Simulation summary

Calculations on In3 Sr2 Zn1 (Pmm2, orthorhombic) with DFT-r2SCAN yield an unscreened plasma frequency of 4.57 eV, a v<sub>F</sub>,rms of 7.79 ×10⁵ m/s, a product of electrical resistivity ρ and carrier mean free path λ of 19.5 ×10⁻¹⁶ Ω m², a smallest principal plasma frequency of 2.96 eV, an ω<sub>p</sub>,max of 6.68 eV and a ρλ along the most favorable axis of 9.68 ×10⁻¹⁶ Ω m².
Calculations on Ga1 Sn1 Ti4 (C2/m, monoclinic) with DFT-r2SCAN yield an unscreened plasma frequency of 3.07 eV, a v<sub>F</sub>,rms of 3.36 ×10⁵ m/s, a product of electrical resistivity ρ and carrier mean free path λ of 19.2 ×10⁻¹⁶ Ω m², a smallest principal plasma frequency of 1.75 eV, an ω<sub>p</sub>,max of 4.31 eV and a ρλ along the most favorable axis of 10.9 ×10⁻¹⁶ Ω m².
Calculations on Ga1 Ni2 Zr1 (P6<sub>3</sub>/mmc, hexagonal) with DFT-r2SCAN yield an unscreened plasma frequency of 4.43 eV, a v<sub>F</sub>,rms of 4.12 ×10⁵ m/s, a product of electrical resistivity ρ and carrier mean free path λ of 11.0 ×10⁻¹⁶ Ω m², a smallest principal plasma frequency of 3.74 eV, an ω<sub>p</sub>,max of 4.74 eV and a ρλ along the most favorable axis of 9.78 ×10⁻¹⁶ Ω m².
Calculations on Au5 Ga1 (P2<sub>1</sub>/m, monoclinic) with DFT-r2SCAN yield an unscreened plasma frequency of 6.04 eV, a v<sub>F</sub>,rms of 9.88 ×10⁵ m/s, a product of electrical resistivity ρ and carrier mean free path λ of 14.0 ×10⁻¹⁶ Ω m², a smallest principal plasma frequency of 5.72 eV, an ω<sub>p</sub>,max of 6.56 eV and a ρλ along the most favorable axis of 11.9 ×10⁻¹⁶ Ω m².
With DFT-r2SCAN, we obtain for Ga5 Hf1 Ru1 (P4/mmm, tetragonal) an unscreened plasma frequency of 5.46 eV, a v<sub>F</sub>,rms of 7.21 ×10⁵ m/s, a product of electrical resistivity ρ and carrier mean free path λ of 12.4 ×10⁻¹⁶ Ω m², a smallest principal plasma frequency of 4.71 eV, an ω<sub>p</sub>,max of 5.80 eV and a ρλ along the most favorable axis of 10.9 ×10⁻¹⁶ Ω m².
With DFT-r2SCAN, we obtain for Au14 In1 Sb1 (Amm2, orthorhombic) an unscreened plasma frequency of 5.35 eV, a v<sub>F</sub>,rms of 8.37 ×10⁵ m/s, a product of electrical resistivity ρ and carrier mean free path λ of 15.4 ×10⁻¹⁶ Ω m², a smallest principal plasma frequency of 4.70 eV, an ω<sub>p</sub>,max of 5.77 eV and a ρλ along the most favorable axis of 13.4 ×10⁻¹⁶ Ω m².
With DFT-r2SCAN, we obtain for Al2 Pt8 Zr1 (Immm, orthorhombic) an unscreened plasma frequency of 3.84 eV, a v<sub>F</sub>,rms of 4.08 ×10⁵ m/s, a product of electrical resistivity ρ and carrier mean free path λ of 15.5 ×10⁻¹⁶ Ω m², a smallest principal plasma frequency of 3.34 eV, an ω<sub>p</sub>,max of 4.20 eV and a ρλ along the most favorable axis of 14.1 ×10⁻¹⁶ Ω m².
With DFT-r2SCAN, we obtain for Mg2 S1 Sn1 (R-3m, rhombohedral) an unscreened plasma frequency of 5.62 eV, a v<sub>F</sub>,rms of 14.5 ×10⁵ m/s, a product of electrical resistivity ρ and carrier mean free path λ of 22.6 ×10⁻¹⁶ Ω m², a smallest principal plasma frequency of 0.43 eV, an ω<sub>p</sub>,max of 6.87 eV and a ρλ along the most favorable axis of 15.1 ×10⁻¹⁶ Ω m².
With r²SCAN+rVV10, we obtain for Cs3 Pu3 Sb1 Se8 (R-3m, rhombohedral) an unscreened plasma frequency of 0.26 eV, a v<sub>F</sub>,rms of 0.34 ×10⁵ m/s, a product of electrical resistivity ρ and carrier mean free path λ of 339 ×10⁻¹⁶ Ω m², a smallest principal plasma frequency of 0.05 eV, an ω<sub>p</sub>,max of 0.32 eV and a ρλ along the most favorable axis of 238 ×10⁻¹⁶ Ω m².
Experimentally, Pb (Fm-3m) has a plasma energy of 7.36 eV (Drude fit by eye to infrared optical constants). Calculations on hcp metallic lead with DFT-r2SCAN yield an unscreened plasma frequency of 8.93 eV, a v<sub>F</sub>,rms of 13.5 ×10⁵ m/s, a product of electrical resistivity ρ and carrier mean free path λ of 8.70 ×10⁻¹⁶ Ω m², a smallest principal plasma frequency of 8.57 eV, an ω<sub>p</sub>,max of 9.60 eV and a ρλ along the most favorable axis of 7.94 ×10⁻¹⁶ Ω m².
Calculations on SrMg2Al2 (I4/mmm) with DFT-r2SCAN yield an unscreened plasma frequency of 4.87 eV, a v<sub>F</sub>,rms of 6.83 ×10⁵ m/s, a product of electrical resistivity ρ and carrier mean free path λ of 15.0 ×10⁻¹⁶ Ω m², a smallest principal plasma frequency of 4.63 eV, an ω<sub>p</sub>,max of 5.33 eV and a ρλ along the most favorable axis of 12.3 ×10⁻¹⁶ Ω m².
Calculations on Au5 Co1 Zn6 (C2/m, monoclinic) with DFT-r2SCAN yield an unscreened plasma frequency of 5.53 eV, a v<sub>F</sub>,rms of 8.97 ×10⁵ m/s, a product of electrical resistivity ρ and carrier mean free path λ of 15.3 ×10⁻¹⁶ Ω m², a smallest principal plasma frequency of 4.72 eV, an ω<sub>p</sub>,max of 6.05 eV and a ρλ along the most favorable axis of 13.0 ×10⁻¹⁶ Ω m².
With r²SCAN+U, we obtain for K1 Ni1 O8 Os2 (C2/m, monoclinic) an unscreened plasma frequency of 0.49 eV, a v<sub>F</sub>,rms of 1.17 ×10⁵ m/s, a product of electrical resistivity ρ and carrier mean free path λ of 274 ×10⁻¹⁶ Ω m², a smallest principal plasma frequency of 0.04 eV, an ω<sub>p</sub>,max of 0.81 eV and a ρλ along the most favorable axis of 109 ×10⁻¹⁶ Ω m².
With DFT-r2SCAN, we obtain for Ag1 La2 Si2 (P4/mbm, tetragonal) an unscreened plasma frequency of 3.21 eV, a v<sub>F</sub>,rms of 4.04 ×10⁵ m/s, a product of electrical resistivity ρ and carrier mean free path λ of 20.7 ×10⁻¹⁶ Ω m², a smallest principal plasma frequency of 2.23 eV, an ω<sub>p</sub>,max of 3.60 eV and a ρλ along the most favorable axis of 17.6 ×10⁻¹⁶ Ω m².
With DFT-r2SCAN, we obtain for Sc3S4 (C2/m) an unscreened plasma frequency of 2.13 eV, a v<sub>F</sub>,rms of 3.03 ×10⁵ m/s, a product of electrical resistivity ρ and carrier mean free path λ of 35.3 ×10⁻¹⁶ Ω m², a smallest principal plasma frequency of 0.94 eV, an ω<sub>p</sub>,max of 2.85 eV and a ρλ along the most favorable axis of 19.7 ×10⁻¹⁶ Ω m².
Calculations on PdTe5 (P2/m) with r²SCAN+rVV10 yield an unscreened plasma frequency of 5.06 eV, a v<sub>F</sub>,rms of 8.59 ×10⁵ m/s, a product of electrical resistivity ρ and carrier mean free path λ of 17.5 ×10⁻¹⁶ Ω m², a smallest principal plasma frequency of 2.23 eV, an ω<sub>p</sub>,max of 6.13 eV and a ρλ along the most favorable axis of 12.0 ×10⁻¹⁶ Ω m².